{"compound": "ScAl₂Ge₂", "space_group": "P-3m1", "method": "r²SCAN", "average volume per atom [Å3/atom]": 19.2}
{"compound": "BaMgSiH", "space_group": "P4/nmm", "method": "r²SCAN+rVV10", "formation energy [eV per atom]": -0.37}
{"compound": "NaAu(SO₄)₂", "space_group": "P2₁/c", "method": "r²SCAN", "average volume per atom [Å3/atom]": 13.7, "experiment": "volume = 13.67 Å³/atom (diffraction)"}
{"compound": "Li3NbO4", "space_group": "Pmn21", "method": "GGA-PBEsol", "static dielectric constant ε_0": 6.9, "experiment": "Li3NbO4 (phase not stated): static permittivity = 15.8 (ceramic, at microwave frequency, sintered at 930 °C for 2 h)"}